Calculated properties

## rhombohedral MgSnS3 (R-3, rhombohedral)
r2SCAN+D3(BJ) results
calculated smallest direct gap: 2.072 eV

## triclinic C8H16N2O8S2 (P-1, triclinic)
HSE06+D3 results
calculated smallest direct gap: 4.797 eV

## C6Cl2N2S4 (P21/c), at 6 GPa
r2SCAN+D4 results
calculated smallest direct gap: 0.726 eV

## orthorhombic CuBiO2 (Immm, orthorhombic)
PBE0 results
calculated smallest direct gap: 2.368 eV

## thortveitite (scandium disilicate) (C2/m, monoclinic), pressurized to 10 GPa
DFT (PBEsol) results
calculated smallest direct gap: 4.874 eV

## cubic LiHfCoGe (F-43m, cubic)
DD-r2SCANH results
calculated smallest direct gap: 2.384 eV

## rhombohedral BaPb2Sc4O9 (R-3m, rhombohedral)
mBEEF results
calculated smallest direct gap: 2.568 eV

## rhombohedral Pb2CdSnTe4 (R3m, rhombohedral), uniaxially strained by -0.5% along [0001]
DFT-LDA results
calculated smallest direct gap: 0.578 eV

## monoclinic ordered Cd0.25Hg0.25Zn0.5Se0.125S0.875 (Pm, monoclinic)
M06-SX results
calculated smallest direct gap: 1.847 eV

## monoclinic Ca2AgBiS4 (P2/m, monoclinic)
DFT (PBEsol) results
calculated smallest direct gap: 1.034 eV

## orthorhombic Sc3InAl2N6 (Amm2, orthorhombic), uniaxially strained by +1.2% along [010]
DFT (PBEsol) results
calculated smallest direct gap: 0.721 eV

## trigonal zinc oxide (P3m1, trigonal)
M08-HX results
calculated smallest direct gap: 5.903 eV
median ħω of optical transitions: 14.77 eV
experiment: ZnO (P63mc): band gap 3.2 eV (300 K)

## ZnSnSe (R3m)
r2SCAN meta-GGA results
remark: doubtful: it relaxed to a cell whose proportions differ from the given one's by over 8%
calculated smallest direct gap: 0.791 eV

## rhombohedral B7As3Sb4 (R3, rhombohedral), -3.6% isotropic strain within the (0001) plane
HSEsol results
calculated smallest direct gap: 2.244 eV

## α-yttrium fluorosulfide (P4/nmm, tetragonal)
GW (G0W0 from HSE06) results
calculated smallest direct gap: 3.004 eV
median ħω of optical transitions: 8.090 eV

## rhombohedral Ge2S3H2 (R-3, rhombohedral), pressurized to 6 GPa
DFT-LDA results
calculated smallest direct gap: 1.883 eV

## trirutile-type magnesium tantalate, -1.5% isotropic strain within the (001) plane
SCAN+rVV10 results
calculated smallest direct gap: 3.479 eV
experiment: MgTa2O6 (P42/mnm): optical gap 4.28 eV (at an unstated temperature, from the absorption edge in transmission, on a single crystal)

## trigonal CaAg2S2 (P-3m1, trigonal), pressurized to 20 GPa
HSE03 results
calculated smallest direct gap: 1.993 eV
direction-averaged hole mass m_h (harmonic mean): 0.451 m0
median ħω of optical transitions: 6.478 eV

## orthorhombic InAlSe3 (Cmc21, orthorhombic), +1.5% isotropic strain within the (010) plane
DD-RSH-CAM results
calculated smallest direct gap: 2.369 eV

## orthorhombic InWN3 (Pmc21, orthorhombic), +2% isotropic strain within the (001) plane
DFT (PBEsol) results
calculated smallest direct gap: 1.144 eV

## monoclinic CH7N7O4 (Pc, monoclinic), pressurized to 3 GPa
r2SCAN+D3(BJ)-ATM results
calculated smallest direct gap: 2.272 eV

## wurtz-stannite copper zinc silicon sulfide, uniaxially strained by -0.75% along [001]
HSE06 hybrid DFT results
calculated smallest direct gap: 2.716 eV
median ħω of optical transitions: 7.403 eV
experiment: unstrained Cu2ZnSiS4 (wurtz-stannite, Pmn21): smallest direct gap 3.32 eV (300 K)

## monoclinic Sr2PbH8 (C2/m, monoclinic)
evGW0@r2SCAN results
calculated smallest direct gap: 3.302 eV

## beta-magnesium molybdate (C2/m, monoclinic), -1.5% isotropic strain within the (001) plane
PBEsol0 results
calculated smallest direct gap: 6.069 eV
experiment: unstrained MgMoO4 (C2/m): band gap 4.97 eV (single crystal, optical absorption edge)